Mn2CoNi [P2/m, #10], under biaxial strain of -1.2% in the (001) plane | GGA-PBEsol | atomic volume 10.0 Å³ per atom
15R-SiC [R3m] | SevenNet-0+D3(BJ) (machine-learned potential) | atomic volume 10.3 Å³ per atom; vs experimental value: SiC (P3m1): volume = 10.33 Å³/atom (diffraction)
Sr2ScMnO5F [Pmmm, #47], in the Sr2GaMnO5F lattice | GGA-PBE | largest local spin magnetic moment μ_spin 2.296 Bohr magnetons
cubic AlPt3, in the FePt3 lattice | r²SCAN | lowest optical-branch frequency at the BZ center (negative for an imaginary mode) 99.04 cm-1
KAlRu2O6 [Imm2], -0.5% biaxial strain in the (001) plane | DFT-LDA (remark: doubtful: the average over energy may be far from the value at the Fermi level itself, and can even change the other way) | average DOS within approximately ±0.2 eV of the Fermi level 0.649 states/eV per atom
Ga2AlP2As [P3m1] | MACE-MPA-0 (machine-learned potential) | formation enthalpy -0.47 eV atom⁻¹
MoSeTe [P3m1, #156], 7% unlike-species pairs, P3m1 ordering | PET-OMAD-S (machine-learned potential) (remark: doubtful: it includes the strain energy of another functional's geometry) | formation enthalpy -0.45 eV atom⁻¹
PbGe2WO8 [Cmm2, #35] | TPSS | theoretical bandgap energy 0.00 eV
MoSi7C8 [R3m], at 6 GPa | BLYP | average DOS within approximately ±0.4 eV of the Fermi level 0.141 states/eV per atom
ordered Ta0.5Nb0.5N [Pmm2, #25], under biaxial strain of -1.2% in the (100) plane | PET-MAD-S 1.6 (machine-learned potential) | atomic volume 10.6 Å³ per atom
demicheleite-(Cl) (BiSCl) [Pnma, #62], -3% uniaxial deformation along [010] | PBE+D3(BJ) | largest Bi–ligand distance in the first coordination shell 2.922 Å | average lateral strain 1.066 %
HfZrO4 [Pc], +0.5% uniaxial strain along [100] | MACE-MPA-0+D3(BJ) (machine-learned potential) | atomic volume 11.9 Å³ per atom